First-principles data

| crystal | symmetry | functional | bulk modulus [GPa] | measured |
|---|---|---|---|---|
| Ba₄Ir₂O₉ | P3̄m1, No. 164 | r2SCAN meta-GGA | 93 | - |
| Ti₈O₁₃ | R3̄, No. 148 | r²SCAN+U | 162 | - |
| CaLaCr2O6 | Pmn21 | r²SCAN+rVV10 | 204 | - |
| YPtGa | Pnma, No. 62 | r2SCAN meta-GGA | 122 | - |
| AgAl₃As₂Te₂ | P4̄m2, No. 115 | r2SCAN meta-GGA | 60 | - |
| P | C2/m, No. 12 | r²SCAN+D4 | 8 | P (A17 orthorhombic, Cmce): bulk modulus = 29.8 GPa (300 K, high-pressure powder XRD in diamond anvil cell) |
| Ti5Sn3O | P63/mcm | r2SCAN meta-GGA | 129 | - |
| LaBi₂O₄Br | P2₁/c, No. 14 | r2SCAN meta-GGA | 57 | - |
| rock-salt ScP | - | r2SCAN meta-GGA | 103 | - |
| pyrite-type MgTe₂ | Pa3̄, No. 205 | r2SCAN meta-GGA | 41 | - |
| Sr₁₀MnRu₄O₂₀ | I4/m, No. 87 | r2SCAN meta-GGA | 138 | - |
| TiGeF₆ | Fm3̄m, No. 225 | r2SCAN meta-GGA | 66 | - |